Calculated properties

As measured, BN (F-43m) at ambient pressure has a volume of 5.91 Å³/atom (diffraction). With rev-vdW-DF2, we obtain for r-BN [R3m, No. 160] (at 4 GPa) a cell volume per atom of 8.2 A^3/atom.

With PBEsol, we obtain for Sn2Si3C3 [Pm, No. 6] (+1% biaxial strain in the (100) plane) a cell volume per atom of 15.1 A^3/atom.

With r2SCAN, we obtain for MgPtCuGa [F-43m, No. 216] a cell volume per atom of 14.5 A^3/atom.

In experiments on ZnTe (P63mc), the volume is 27.59 Å³/atom (diffraction). With PBEsol, we obtain for hexagonal ZnTe [P6_3mc, No. 186] a cell volume per atom of 27.9 A^3/atom.

With PBEsol, we obtain for TiNbAu [P-3m1, No. 164] a cell volume per atom of 16.5 A^3/atom.

With r2SCAN, we obtain for BaZn2InSn [I-4m2] a cell volume per atom of 25.3 A^3/atom.

With r2SCAN, we obtain for ZrAgZnIn [P4mm] a cell volume per atom of 18.8 A^3/atom.

With rVV10, we obtain for ZrPt2S2Te4 [P3m1] (at 0.5 GPa) a cell volume per atom of 24.9 A^3/atom.

Calculations on CaZr2SO8 [Cmmm, No. 65] with MS-B86bl yield a cell volume per atom of 11.7 A^3/atom.

Calculations on Ca2SeTe [R-3m, No. 166] with r2SCAN yield a cell volume per atom of 29.2 A^3/atom.

Calculations on Zn4InGaO7 [P6_3/mmc, No. 194] (+2% uniaxial strain along [1-100]) with PET-OMat-S (machine-learned potential) yield a cell volume per atom of 12.4 A^3/atom.

With r²SCAN+SOC, we obtain for RbNaHgF6 [P312, No. 149] a cell volume per atom of 19.3 A^3/atom.

With SOGGA, we obtain for Ba2AuCu2 [R-3m, No. 166] a cell volume per atom of 31.4 A^3/atom.

Experimentally, unstrained WSe2 (P63/mmc) has a volume of 20.15 Å³/atom (diffraction). Calculations on 2H-WSe2 [P63/mmc] (+1% uniaxial strain along [11-20]) with MACE-MPA-0+D3(BJ) (machine-learned potential) yield a cell volume per atom of 20.7 A^3/atom.

With PET-OMAD-S (machine-learned potential), we obtain for MgZn2O3 [P-3m1, No. 164] a cell volume per atom of 9.6 A^3/atom.

With LDA, we obtain for SnPb3SSe3 [R3m, No. 160] a cell volume per atom of 26.1 A^3/atom.

When GdCo3B2 (P6/mmm) is measured, the volume is 11.15 Å³/atom (diffraction). With HISS, we obtain for GdCo3B2 [P6/mmm, No. 191] a cell volume per atom of 10.8 A^3/atom.

With HSE12s, we obtain for Co2CuAl3 [Cmmm, No. 65] a cell volume per atom of 11.7 A^3/atom.

Calculations on GaAuBi2 [R3m, No. 160] (at 1.5 GPa) with PET-MAD-S 1.6 (machine-learned potential) yield a cell volume per atom of 31.1 A^3/atom.

Calculations on LaNi2Ag3 [P6/mmm, No. 191] with r2SCAN yield a cell volume per atom of 18.1 A^3/atom.

Calculations on MgIn2GeN4 [I-4, No. 82] with PET-MAD-S 1.6 (machine-learned potential) yield a cell volume per atom of 13.6 A^3/atom.

Calculations on Li5Cl4F [R-3m, No. 166] with PBEsol yield a cell volume per atom of 14.6 A^3/atom.

In experiments on Na2S5 (Pnma), the volume is 23.19 Å³/atom (diffraction). Calculations on Na2S5 [C2/m, No. 12] with r2SCAN yield a cell volume per atom of 21.0 A^3/atom.

With LDA, we obtain for NbIrZn [P-6m2, No. 187] a cell volume per atom of 14.6 A^3/atom.

With optB88-vdW, we obtain for Au2CdSiTe4 [I-4, No. 82] a cell volume per atom of 32.3 A^3/atom.

In the lab, CdSe (P63mc) shows a volume of 28.05 Å³/atom (diffraction). With r2SCAN, we obtain for hexagonal CdSe a cell volume per atom of 28.9 A^3/atom.

With MACE-MPA-0 (machine-learned potential), we obtain for In3GaP3Bi [Cm, No. 8] a cell volume per atom of 27.9 A^3/atom.

Calculations on NbVB2 [Amm2, No. 38] with LDA yield a cell volume per atom of 9.9 A^3/atom.

Calculations on delafossite YCuO2 [R-3m, No. 166] with LDA yield a cell volume per atom of 14.7 A^3/atom.

In experiments on Na2Se (Fm-3m), the volume is 26.31 Å³/atom (diffraction). Calculations on antifluorite Na2Se with r2SCAN yield a cell volume per atom of 26.0 A^3/atom.

With SevenNet-l3i5 (machine-learned potential), we obtain for HgGaAlS3Se [P1, No. 1] (-1% biaxial strain in the (010) plane) a cell volume per atom of 24.1 A^3/atom.

Calculations on Na2AgTlBr6 [R3, No. 146] with GAM yield a cell volume per atom of 32.5 A^3/atom.